DFT results

Compound & Symmetry & System & Method & Remark & Result & expt. \\
\hline
P42/nmc tetragonal ZrO2 containing 18.8% tin on the metal sites & - & zero external stress, random alloy modelled by one Zr26Sn6O64 SQS & r2SCAN+rVV10 & not checked against measurements & K_VRH 167 GPa; VRH shear modulus 51 GPa & - \\
a-In–Ga–Zn–O with cation ratio In:Ga:Zn = 1:2:1 & - & O atom (bonded to 2 Ga and 1 Zn at 1.82 to 2.07 Å), pristine, quenched model 1 & LAK on r2SCAN geometries & such values missed their lab check; a learned potential made the glass & ¹⁷O quadrupole coupling C_Q (eQV_zz/h) 5.21 MHz & - \\
Cu2Sb & P4/nmm & - & DFT-r2SCAN & - & cell parameter a 4.0033 Å; c 6.0457 Å & a = 4.001, c = 6.104 Å (diffraction) \\
inward migration of N at the IrSi(011) surface with Si termination & - & axes b < a < c, 1.3 N atoms/nm², from its most stable site on the surface to that up to 2.15 Å deep & r2SCAN+rVV10 + harmonic transition-state theory on rescaled rev-vdW-DF2 geometries and vibrations & not checked against measurements; a whole plane shifted sideways, so it may depend on the slab's size & log₁₀(k/s⁻¹) at 200 °C -9.1; log₁₀(k/s⁻¹) at 300 °C -5.3; log₁₀(k/s⁻¹) at 400 °C -2.5 & - \\
a-In–Ga–Zn–O with cation ratio In:Ga:Zn = 5:1:6 & - & O atom (bonded to 1 In and 3 Zn; 3.22 Å from the defect) at an O vacancy holding one H (charge +1; as H on metal; the missing O was bonded to 1 In, 1 Ga and 1 Zn; nearest metals Ga at 1.8 Å, In at 2.0 Å, Zn at 2.8 Å, In at 3.4 Å and Zn at 3.7 Å) & DFT-r2SCAN & such values missed their lab check; a learned potential made the glass & ¹⁷O quadrupole coupling C_Q (eQV_zz/h) -2.65 MHz; asymmetry parameter of the nuclear quadrupole interaction 0.88 & - \\
a-SiO2 with an OH site density of 4.1 sites/nm² & - & bis(cyclopentadienyl)dimethylhafnium adsorbed on a full inhibitor layer of bis(dimethylamino)dimethylsilane (bound by SiMe2(NMe2)2 + H* → SiC4H12N* + C2H7N; 2.1 per nm²), slab cell with a surface area of 1.45 nm² & HSE06-D3(BJ)//r2SCAN+rVV10 & not checked against measurements; one patch of a glass that a learned potential made; the slab has a lower form & ΔE_ads for the molecularly adsorbed state (negative = stable) -0.92 eV & - \\
gaseous MoO(OH)⁺ & - & triplet, cation of: hydroxooxomolybdenum & ωB97X-D3(BJ) & - & Hirshfeld partial charge on molybdenum 1.27 e; Hirshfeld charge of the lone O atom attached to the central Mo atom -0.21 e; Hirshfeld charge on the hydroxyl group -0.06 e; Hirshfeld Nα − Nβ for the Mo atom 1.95; Hirshfeld spin population on the terminal O atom bonded to the central Mo -0.05; sum of Hirshfeld spin populations on O and H of the hydroxo ligand 0.10 & - \\
diamond cubic elemental silicon & Fd-3m & platinum substitutional, total magnetic moment 1 μB for q = +1 and 0 μB for q = 0 & DD-r2SCAN & the spin is unsure; such values missed their lab check & vertical PL energy, conduction band electron captured by the defect at q = +1 0.62 eV; E_abs for electron photoemission to the conduction band from q = 0 (vertical) 0.93 eV; vertical optical emission energy, defect to valence band, charge 0 before capture 0.22 eV; E_opt (vertical), hole photoionization to the valence band from charge +1 0.53 eV & - \\
Ge DB with three Ge back bonds near the nitrided-GeO2/Ge(001) interface & - & 0.9 Å into the Ge from interface 1, total charge 0, reaction: Ge• + H2 → Ge-H + H & LC-ωPBE + transition-state theory with a kT/h prefactor & one path at one site in one model; the released atom ends up bonded, not free; not checked against measurements & log10(kf/s⁻¹) with zero-point energy correction at 125 °C -3.0; log10(kf/s⁻¹) with zero-point energy correction at 400 °C 3.7 & - \\
splitting of surface-bound N2H4 into surface-bound NH2NH and H on the molybdenum (110) surface already carrying 1.7 cyclopentadienyl ligands per square nanometer & - & lateral cell area: 1.75 nm² & rev-vdW-DF2 & this method missed its lab check on clean surfaces' barriers & barrier height from the adsorbed reactant to the transition state 0.46 eV; Ea,rev (from separately adsorbed products) 1.76 eV & - \\
amorphous HfO2 surface with an F coverage of 6.7 nm⁻² & - & ligand transfer F* + TiCl4 → Cl* + TiFCl3, which hands Cl to a top Hf atom (originally bonded to 5 F and 1 O), A = 1.19 nm² per surface cell & transition-state theory on ωB97M-V//r2SCAN+rVV10 & r2SCAN+rVV10 missed its lab check on barriers; a higher saddle may lie on the way; a lower path may exist; much of the barrier may be the way back from a partly reacted state; one patch of a glass that a learned potential made; the barrier may be largely the molecule's release from another site; the products lie above the transition state; the surface is metastable, as it has a lower form & log10 of the rate per empty site in s⁻¹ for gas-phase reactant at 1 Torr crossing the barrier at 250 °C 4.3; log10 of the rate per empty site in s⁻¹ for gas-phase reactant at 1 Torr crossing the barrier at 350 °C 3.8 & - \\
surface reaction cyclo[C(CHCH2)CHCHCHCHCH](ads) → cyclo[C(CHCH)CHCHCHCHCH](ads) + H(ads) on Ru(0001) & - & - & harmonic transition-state theory on rev-vdW-DF2 & this method missed its lab check on barriers & log₁₀ of the forward rate constant kf (s⁻¹) at 200 °C 8.8; log₁₀ of the forward rate constant kf (s⁻¹) at 300 °C 9.5; log₁₀ of the forward rate constant kf (s⁻¹) at 400 °C 10.1; 300 °C reverse rate constant per site at unit coverages, log10(k/s⁻¹) 6.7; base-10 logarithm of the reactive sticking coefficient at 300 °C 0.0 & - \\